| Crystal | Symmetry | System | Method | Result | observed |
|---|---|---|---|---|---|
| MnCu<sub>14</sub>Ge | No. 123 | - | DFT-r2SCAN | elastic tensor component C<sub>13</sub> 137.1 GPa; elastic tensor component C<sub>33</sub> 180.6 GPa; elastic tensor component C<sub>44</sub> 81.30 GPa; max. atomic spin moment m<sub>s</sub> 4.059 μB; isotropic Poisson ratio (VRH) 0.360; polycrystalline longitudinal elastic wave velocity v<sub>l</sub> 4.908 km s⁻¹ | - |
| L10 CoPt | No. 123 | +1% [001] uniaxial strain | PBEsol+SOC | total magnetic moment per atom 1.1 μB/atom | unstrained CoPt (P4/mmm): net moment 1.2 μB/atom |
| CoNi<sub>4</sub> | No. 166 | -1.2% [0001] uniaxial strain | DFT-PBEsol | volume per atom 10 Å³/atom | - |
| Rb<sub>3</sub>MnO<sub>4</sub> | No. 121 | 1 GPa | DFT-HSE06 | volume per atom 21 Å³/atom | - |